{"formula": "hexagonal niobium molybdenum nitride NbMoN2(11-20) slab", "sg": "P-6m2", "case": "7.3 Å thick film", "xc": "DFT-PBE", "electron work function [eV]": 3.76}
{"formula": "HfSnS4", "sg": "P2/m", "xc": "PBE+D3(BJ)", "average volume per atom [Å^3/atom]": 22.2}
{"formula": "FeCl2", "sg": "R-3m", "case": "sheet, 2 layers", "xc": "DFT (LDA)", "electron work function [eV]": 5.35}
{"formula": "orthorhombic Co-Ni-Ru compound CoNiRu(010) slab", "sg": "Imm2", "case": "7.1 Å thick film", "xc": "DFT-PBEsol", "DOS within ~0.2 eV of E_F [states/eV per atom]": 1.769}
{"formula": "titanium nitride (TiN)", "case": "(001)-oriented surface, 14.7 Å thick film", "expt.": "bulk TiN (rock-salt (B1), Fm-3m): band gap = 0 eV (a metal, no gap)", "xc": "DFT-PBE", "theoretical VBM–CBM gap [eV]": 0.00}
{"formula": "rhombohedral scandium indium aluminum oxide ScInAl2O6", "sg": "R3", "xc": "revPBE", "E_f [eV atom⁻¹]": -2.52}
{"formula": "orthorhombic ordered Zr1.5Ti0.5N", "sg": "Amm2", "case": "Ta_Zr center (site 2 of 2), 1 of 12 replaced", "xc": "DFT-PBE", "a-axis length [Å]": 3.228, "unit-cell parameter b [Å]": 7.612, "lattice constant c [Å]": 7.352, "avg. dopant–NN distance (3 neighbors) [Å]": 2.186, "ΔV/V (per-atom volumes) [%]": -1.230}
{"formula": "orthorhombic LiCa2Mg2B3N6", "sg": "Fmmm", "xc": "DFT-r2SCAN", "average volume per atom [Å^3/atom]": 11.3}
{"formula": "rhombohedral calcium nitride chloride (Ca2NCl)", "sg": "R-3m", "case": "(11-20)-oriented surface, 5.4 Å thick film", "xc": "DFT-PBE", "CBM depth below vacuum [eV]": 1.34}
{"formula": "trigonal ordered HgS0.5Se0.5", "sg": "P3m1", "xc": "DFT (LDA)", "remark": "doubtful: it includes the strain energy of another functional's geometry", "E_f [eV atom⁻¹]": -0.20}
{"formula": "tetragonal iron cobalt boride FeCoB2", "sg": "I-4m2", "xc": "MACE-MPA-0 (machine-learned potential)", "G_Hill [GPa]": 144.2, "polycrystalline Young's modulus (Hill) [GPa]": 360.7, "c11 [GPa]": 337.3, "c12 [GPa]": 205.4, "c13 [GPa]": 163.7, "c33 [GPa]": 439.5}
{"formula": "orthorhombic tantala (Ta2O5)", "sg": "Cmmm", "expt.": "Ta2O5 (Amm2): band gap = 4.0 eV (powder, diffuse reflectance)", "xc": "WC", "theoretical lowest direct bandgap [eV]": 2.799}
{"formula": "tetragonal Nb-Ru-Pt compound Nb2RuPt", "sg": "P4/mmm", "xc": "DFT-PBEsol", "theoretical VBM–CBM gap [eV]": 0.00}
{"formula": "trigonal Sc2Ge2S5", "sg": "P-3m1", "case": "nanosheet, 2-layer", "xc": "HSE03", "CBM depth below vacuum [eV]": 4.87}
{"formula": "monoclinic yttrium niobate (YNbO4)", "sg": "P2_1", "expt.": "YNbO4 (C2/c): volume = 12.36 Å³/atom (diffraction)", "xc": "MACE-MPA-0 (machine-learned potential)", "average volume per atom [Å^3/atom]": 12.5}
{"formula": "trigonal Au-Cu-Sn compound Au3CuSn4(10-10) slab", "sg": "P-3m1", "case": "3.7 Å thick film", "xc": "DFT-PBEsol", "surface energy [J/m²]": 0.65}
{"formula": "rhombohedral strontium lead chloride SrPbCl4(11-20) slab", "sg": "R-3m", "case": "10.0 Å thick film", "xc": "PBE0@PBE", "CBM depth below vacuum [eV]": 2.09}
{"formula": "orthorhombic Pt-Cu compound Pt3Cu", "sg": "Pmmm", "xc": "DFT-PBE", "average volume per atom [Å^3/atom]": 14.8}
{"formula": "trigonal magnesium silicon nitride (MgSiN2)", "sg": "P3m1", "case": "(11-20)-oriented surface, 6.2 Å thick film", "xc": "DFT-PBE", "CBM depth below vacuum [eV]": 3.13}
{"formula": "BiSb3S3Te3", "case": "sheet", "xc": "HSE06@PBE", "remark": "doubtful", "ionization energy [eV]": 5.62}
{"formula": "HfSeTe", "case": "nanosheet, biaxially strained in-plane by +2.4%", "xc": "DFT-PBE", "a-axis length [Å]": 3.946, "unit-cell parameter b [Å]": 6.855, "thickness excluding van der Waals radii [Å]": 3.606}
{"formula": "hexagonal tungsten molybdenum vanadium selenide WMo2VSe8", "sg": "P-6m2", "case": "Vac_Se[0] center (site 2 of 4), 36-atom supercell", "xc": "PBE+D3(BJ)", "average outward relaxation of the first-neighbor shell around the defect [Å]": 0.423, "maximum change in position of a host atom [Å]": 1.548}
{"formula": "monoclinic ordered W0.5Mo0.5Te2", "sg": "P2_1/m", "case": "H_i[0] center, 24-atom supercell", "xc": "PBE+D3(BJ)", "DOS within ~0.4 eV of E_F [states/eV per atom]": 0.338}
{"formula": "orthorhombic ordered W0.5Mo1.5N(100) slab", "sg": "Imm2", "case": "6.3 Å thick film", "xc": "RPBE", "remark": "doubtful: it includes the strain energy of another functional's geometry", "surface energy [J/m²]": 1.83}
{"formula": "monoclinic TaNbCN", "sg": "Cm", "xc": "MACE-MPA-0 (machine-learned potential)", "bulk elastic modulus [GPa]": 314}
{"formula": "tetragonal magnesium tin sulfide MgSnS2(110) slab", "sg": "P4/mmm", "case": "8.4 Å thick film", "xc": "DFT (LDA)", "remark": "doubtful: the k-mesh, or the interpolation on it, may be too coarse", "electron work function [eV]": 3.85}
{"formula": "indium antimonide (InSb)", "case": "(110)-oriented surface, 13.8 Å thick film", "expt.": "ionisation energy = 4.77 eV (single crystal, (110) face, 300 K, p-type, 5e14 cm-3, photoelectric emission)", "xc": "DFT-PBEsol", "ionization energy [eV]": 4.53}
{"formula": "Al2TeS", "case": "sheet", "xc": "DFT-PBEsol", "m_h* (harmonic average over directions) [m₀]": 0.205}
{"formula": "monoclinic ordered TiSi0.5Ge0.5(100) slab", "sg": "C2/m", "case": "8.9 Å thick film", "xc": "DFT-PBE", "nearest-neighbor distance averaged over all atoms [Å]": 2.629, "geometric slab thickness excluding atomic radii [Å]": 6.835, "shortest interatomic distance d_min [Å]": 2.613}
{"formula": "rhombohedral cadmium zirconium nitride CdZrN2(10-10) slab", "sg": "R-3m", "case": "3.8 Å thick film", "xc": "DFT-PBEsol", "surface energy [J/m²]": 1.46}
{"formula": "alpha-germanium telluride(11-20) slab", "sg": "R3m", "case": "4.2 Å thick film", "xc": "SCAN", "ionization energy [eV]": 4.48}
{"formula": "diaspore (HAlO2)", "sg": "Pnma", "case": "(010)-oriented surface, 7.1 Å thick film", "xc": "PBE+D3", "CBM depth below vacuum [eV]": 2.54}